According to revPBE, CsCl-type TlI in Pm-3m has a volume of 42.5 Å^3/atom. In experiments on it, the volume is 36.99 Å³/atom (diffraction).
According to LAK, α-tin monoselenide has an E_form of -0.42 eV atom⁻¹. As measured, SnSe (Pnma) has a formation enthalpy of -21.7 kcal/mol (298 K, hot-zone calorimetry).
At the BEEF-vdW level, rock-salt lithium chloride shows a cell length a of 5.149 Å. In the lab, LiCl (Fm-3m) shows a = 5.13 Å (cF8).
At the optB88-vdW level, alpha-bismuth tantalate shows a cell length a of 5.702 Å, a lattice constant b of 11.833 Å and a lattice parameter c of 5.008 Å. Experiment gives it a = 5.638, b = 11.773, c = 4.961 Å (diffraction, on the paper's own axes).